First-principles data

TiSiC2 (#160) / DFT-r2SCAN (remark: without LO-TO splitting) / top optical phonon: 827 cm⁻¹
Au2BrI (#113), at 2 GPa / HSE06+D3(BJ) / computed band gap: 2.13 eV
hexagonal CdSe, at 2 GPa / PET-OMat-S (machine-learned potential) / volume: 28.7 Å³ per atom [experimental value: CdSe (P63mc) at ambient pressure: volume 28.05 Å³/atom (diffraction)]
LiScTe2 (P-3m1) / RPA@r2SCAN / energy of formation: -1.38 eV per atom